Calculated properties

When Al2TeO6 in P-31m is calculated with r²SCAN (remark: without LO-TO splitting), the top optical phonon is 776 cm⁻¹.

We ran r²SCAN on titanium oxyfluoride in C2 (remark: without LO-TO splitting) and found that its top optical phonon is 921 cm⁻¹.

We ran r²SCAN on tetragonal PbTiO3 in P4mm (remark: without LO-TO splitting) and found that its top optical phonon is 741 cm⁻¹. As measured, PbTiO3 (P4mm) has a highest zone-centre phonon of 794 cm⁻¹ (tetragonal, single crystal, A1(LO3) mode, Raman).

We ran r²SCAN on the rubidium potassium scandium fluoride Rb2KScF6 in I4/m (remark: without LO-TO splitting) and found that its top optical phonon is 507 cm⁻¹. When it is measured, the highest zone-centre phonon is 506 cm⁻¹ (Raman scattering).

When NaI2O4F3 in C2/m is calculated with r²SCAN (remark: without LO-TO splitting), the top optical phonon is 858 cm⁻¹.

When SnP2S6 in C2 is calculated with r2SCAN+rVV10 (remark: without LO-TO splitting), the top optical phonon is 605 cm⁻¹.

We ran HSE on the lithium gold telluride LiAuTe in Cmcm (remark: without LO-TO splitting) and found that its top optical phonon is 313 cm⁻¹.

When Cs2PoSe2 in Immm is calculated with r²SCAN (remark: without LO-TO splitting), the top optical phonon is 152 cm⁻¹.

When CsBiGe2O6 in Pm is calculated with r²SCAN (remark: without LO-TO splitting), the top optical phonon is 892 cm⁻¹.

When the cesium lutetium oxide CsLuO2 in P63/mmc is calculated with r²SCAN (remark: without LO-TO splitting), the top optical phonon is 485 cm⁻¹.

When BeKBO3 in P21 is calculated with r2SCAN+rVV10 (remark: without LO-TO splitting), the top optical phonon is 1335 cm⁻¹.

We ran r²SCAN on calcium metaborate in C2/c (remark: without LO-TO splitting) and found that its top optical phonon is 1499 cm⁻¹.

When ReSi2CN3 in R3m is calculated with r2SCAN+rVV10 (remark: without LO-TO splitting), the top optical phonon is 1057 cm⁻¹.

We ran r2SCAN+rVV10 on the thallium barium lanthanum bromide TlBaLaBr6 in P-6 (remark: without LO-TO splitting) and found that its top optical phonon is 157 cm⁻¹.

We ran r2SCAN+rVV10 on the potassium lithium aluminum fluoride KLi2AlF6 in Imm2 (remark: without LO-TO splitting) and found that its top optical phonon is 631 cm⁻¹.

When rhombohedral YOF in R-3m is calculated with r²SCAN (remark: without LO-TO splitting), the top optical phonon is 484 cm⁻¹.